First-principles data

PBEsol run on hafnium titanate (space group R-3m, rhombohedral) finished: calculated VBM–CBM gap = 1.50 eV [experiment: HfTiO4 (orthorhombic, Pbcn): optical gap 3.42 eV (film, annealed, indirect allowed transition, XPS Hf:Ti 0.38:0.62, optical absorption)]
r2SCAN run on silicon-I finished: calculated VBM–CBM gap = 0.71 eV [experiment: band gap 1.12 eV (diamond cubic, 300 K, absorptance spectroscopy with Tauc analysis)]
LDA run on RbVCrO6 (space group Imma), at 6 GPa finished: calculated VBM–CBM gap = 0.69 eV
HSE06@PBE run on GeSn2N4 (space group P21/m, monoclinic) finished: calculated VBM–CBM gap = 2.00 eV